First-principles data

r2SCAN+U run on monoclinic TiCoAs₂O₆(110) surface in C2/c, on: cation finished: CO adsorption energy (ΔE_ads) at a cationic metal or metalloid center = -0.72 eV, H₂O adsorption energy (ΔE_ads) at a cationic metal or metalloid center = -1.14 eV, E_ads(CO) − E_ads(H₂O) on a metal or metalloid ion = 0.43 eV
DFT-HSE06 run on hexagonal GaNiEr₃S₇ in P6₃ (remark: 4f levels left out) finished: theoretical direct band gap = 2.88 eV
DFT-r2SCAN run on cubic Pd₃Gd in Pm-3m finished: ΔH_f = -0.85 eV/atom [observed: formation enthalpy -319 kJ/mol (powder, direct synthesis calorimetry)]
DFT-r2SCAN run on rhombohedral Hf₃LaN₄ in R-3m finished: mass density = 11.75 g/cm³, energy relative to the most stable decomposition products = 21 meV/atom, E_coh = 7.16 eV/atom, DOS(E_F) = 0.25 per eV per atom